First-principles data

* BTO (BaTiO3) (C2/m, no. 12), neutral vacant O site (Va_O) (site 3 of 3), 30-atom cell, chemical potentials of the pure elements: r2SCAN+rVV10 (remark: doubtful: it includes the strain energy of another functional's geometry) energy of formation 6.11 eV
* MgPtAgGa (F-43m), In substituting for Mg, 1 in 8: DFT-HSE06 DOS within ~0.4 eV of EF 0.275 states/eV per atom
* ordered Hf0.5Ti0.5SSe (P2/m, no. 10): r2SCAN+D3(BJ) avg. interlayer spacing 5.972 Å
* Mg5Pd4In4 (I4/m, no. 87): DFT-HSE06 computed VBM–CBM gap 0.00 eV
* Pd7Ge (Fm-3m, no. 225), neutral vacant Pd site (Va_Pd) (next to 12 Pd), supercell size: 32 atoms: DFT-PBEsol DOS within ~0.4 eV of EF 1.093 states/eV per atom
* Sr2MgV2O8 (R-3m, no. 166): DFT-PBEsol maximum zone-centre phonon frequency ω_max of the modelled cell 1009 cm^-1
* Bi2Te3-type In2Te3 (R-3m), Si substituting for In, 1 in 14: r2SCAN+D3(BJ) (remark: doubtful: it includes the strain energy of another functional's geometry) substitutional energy 1.12 eV
* Hf2In5 (P4/mbm): optB86b-vdW (remark: doubtful: it includes the strain energy of another functional's geometry) formation energy per atom -0.16 eV per atom
* pseudobrookite-type iron dititanate: PBEsol0 (remark: doubtful) computed largest spacing between adjacent energy levels near the Fermi level 2.403 eV
* (100)-oriented V5Ru2 surface (C2/m, no. 12), 4.6 Å thin film: r2SCAN+SOC DOS within ~0.2 eV of EF 1.405 states/eV per atom
* AgCNS (Pnnm): rev-vdW-DF2 computed largest spacing between adjacent energy levels near the Fermi level 2.209 eV, computed electronic gap between occupied and empty levels 2.209 eV; vs measured: AgCNS (C2/c): band gap 3.4 eV (powder, nanostructure, diffuse reflectance)
* Y2STe2 (R3m): r2SCAN+D3(BJ) (remark: doubtful) electron band mass 0.61 m_0
* (11-20)-oriented U2AsN2 surface (P-3m1, no. 164), 3.8 Å thin film: DFT-PBEsol DOS within ~0.2 eV of EF 2.300 states/eV per atom, spin polarisation near the Fermi level 96.75 %, maximum spin magnetic moment on a single atom 1.109 Bohr magnetons
* (100)-oriented YScAg4 surface (Cmmm, no. 65), 7.6 Å thin film: MACE-MPA-0 (machine-learned potential) γ_surf 0.92 J/m^2
* (010)-oriented ordered Hf0.5Zr1.5S3 surface (C2/m, no. 12), 5.3 Å thin film: DFT-HSE06 computed VBM–CBM gap 0.00 eV
* ordered Sn0.75Ge0.25Se (Pm, no. 6), Se-site Te (Te_Se) (site 1 of 4), 1-in-16 replacement: optB88-vdW (remark: doubtful: it includes the strain energy of another functional's geometry) substitutional energy 0.42 eV
* YPt2Cu (P4/mmm, no. 123), neutral Cu-on-Y antisite defect (Cu_Y), supercell size: 32 atoms: DFT (LDA) DOS within ~0.4 eV of EF 0.224 states/eV per atom
* Ta3Se12I (P4/mnc, no. 128): PET-OMat-S (machine-learned potential) formation energy per atom -0.55 eV per atom
* NiRhF6 (P312, no. 149): DFT-HSE06 computed electronic gap between occupied and empty levels 1.858 eV, maximum spin magnetic moment on a single atom 1.802 Bohr magnetons
* BaSrZnWO6 (F-43m, no. 216), neutral vacant Ba site (Va_Ba), supercell size: 40 atoms: DFT-HSE06 net spin magnetization integrated over the cell 2 Bohr magnetons
* Ta4AlSi (I422): r2SCAN+SOC DOS within ~0.2 eV of EF 0.583 states/eV per atom
* germanium disulfide (GeS2) (P42/nmc, no. 137), Ge-site Rh (Rh_Ge), 1-in-8 replacement: rVV10 lattice parameter along the a axis 3.521 Å, lattice parameter c 10.84 Å, ⟨dNN⟩ (dopant site, 4-fold coordination) 2.259 Å, relative variation of the volume per atom -1.428 %
* RuRhCo (P3m1, no. 156), neutral Rh-on-Ru antisite defect (Rh_Ru), supercell size: 27 atoms: DFT-HSE06 (remark: doubtful) net spin magnetization integrated over the cell 26.47 Bohr magnetons
* platinum disulfide (PtS2) (R-3m, no. 166), 2D sheet, thickness of 3 layers: HSE06+D3 cleavage energy 0.33 J/m^2
* Ti4C2GeSn (P-6m2): DFT-HSE06 DOS within ~0.4 eV of EF 0.330 states/eV per atom
* NaSr4B3N6 (Im-3m, no. 229), neutral Sr interstitial (Sr_i), supercell size: 28 atoms: DFT-HSE06 computed largest spacing between adjacent energy levels near the Fermi level 1.688 eV, computed electronic gap between occupied and empty levels 1.005 eV
* barium nitride hydride (Ba2NH) (R3m, no. 160), N-site O (O_N), 1-in-7 replacement: DFT-PBEsol (remark: doubtful: the moment doesn't fit the electron count, so bands are partly filled on this k-mesh) net spin magnetization integrated over the cell 0.553 Bohr magnetons, maximum spin magnetic moment on a single atom 0.008 Bohr magnetons
* (100)-oriented CsLi2Sb surface (Pmmn, no. 59), 9.5 Å thin film: DFT-HSE06 γ_surf 0.43 J/m^2
* (100)-oriented ordered Ga0.2Al0.8Sb surface (I-4m2, no. 119), 6.5 Å thin film: DFT-PBEsol γ_surf 0.65 J/m^2
* (10-11)-oriented hexagonal lanthana surface (P-3m1, no. 164), 11.8 Å thin film: r2SCAN+D3(BJ)-ATM+SOC (remark: doubtful: it includes the strain energy of another functional's geometry) γ_surf 1.50 J/m^2
* V6Cr5Al (C2/m, no. 12): DFT-HSE06 DOS within ~0.4 eV of EF 0.624 states/eV per atom
* CsTlK2S2 (Pmn21, no. 31): DFT-HSE06 computed VBM–CBM gap 2.48 eV